Measurements on SiSe2 (bulk chain structure of edge-sharing tetrahedra, Ibam) at ambient pressure find a highest zone-centre phonon of 515 cm⁻¹ (Raman). With rev-vdW-DF2, we obtain for orthorhombic silicon(IV) selenide (Ibam, #72) (external pressure of 1 GPa) (remark: without LO-TO splitting) a highest Γ-point phonon frequency of 486 cm^-1.

Calculations on Cd2Si2PSbAs2 (C2, #5) with DFT-LDA (remark: without LO-TO splitting) yield a highest Γ-point phonon frequency of 452 cm^-1.

Calculations on CaGeP2O8 (C2/m) with DFT (PBEsol) (remark: without LO-TO splitting) yield a highest Γ-point phonon frequency of 1194 cm^-1.

Calculations on dicobalt carbide (Pnnm, #58) (biaxially strained by -2.25% in the (001) plane) with PET-OMat-S (machine-learned potential) (remark: without LO-TO splitting) yield a highest Γ-point phonon frequency of 719 cm^-1.

With r²SCAN+D3(BJ), we obtain for IrSnSe4 (C2/m) (+1.6% biaxial strain in the (100) plane) (remark: without LO-TO splitting) a highest Γ-point phonon frequency of 213 cm^-1.

Calculations on SrLaPt2Sb2 (P-3m1, #164) with HSE12s (remark: without LO-TO splitting) yield a highest Γ-point phonon frequency of 193 cm^-1.

Calculations on MoZn8 (I4/mmm) (on the lattice of MoPd8) with DFT (PBEsol) (remark: without LO-TO splitting) yield a highest Γ-point phonon frequency of 181 cm^-1.

With DFT (PBEsol), we obtain for In3BP3As (R3m, #160) (remark: without LO-TO splitting) a highest Γ-point phonon frequency of 699 cm^-1.

With PET-OMat-S (machine-learned potential), we obtain for CdAgGaSe2S (P1, #1) (remark: without LO-TO splitting) a highest Γ-point phonon frequency of 338 cm^-1.

With r²SCAN+D3(BJ), we obtain for SO3 (P21/c) (+4.5% shear strain between [001] and [010]) (remark: without LO-TO splitting) a highest Γ-point phonon frequency of 1528 cm^-1.

Calculations on FeSi-type ruthenium monosilicide (P2_13, #198) (-1% [110] uniaxial strain) with PET-MAD-S 1.6 (machine-learned potential) (remark: without LO-TO splitting) yield a highest Γ-point phonon frequency of 409 cm^-1.

Calculations on MgZn2O3 (Cmc2_1, #36) with DFT (PBEsol) (remark: without LO-TO splitting) yield a highest Γ-point phonon frequency of 586 cm^-1.

Experiment gives unstrained GaP (zinc blende, F-43m) a highest zone-centre phonon of 367.3 cm⁻¹ (300 K, Raman scattering). Calculations on wurtzite gallium monophosphide (biaxially strained by +1.5% in the (10-10) plane) with DFT (PBEsol) (remark: without LO-TO splitting) yield a highest Γ-point phonon frequency of 353 cm^-1.

With r2SCAN meta-GGA, we obtain for CsSrCO3F (P-6m2) (remark: without LO-TO splitting) a highest Γ-point phonon frequency of 1446 cm^-1.

Calculations on Rb2Li2CaZnSe4 (C222, #21) with r2SCAN meta-GGA (remark: without LO-TO splitting) yield a highest Γ-point phonon frequency of 400 cm^-1.

Calculations on VMnAl2 (F-43m, #216) with PET-OMat-S (machine-learned potential) (remark: without LO-TO splitting) yield a highest Γ-point phonon frequency of 399 cm^-1.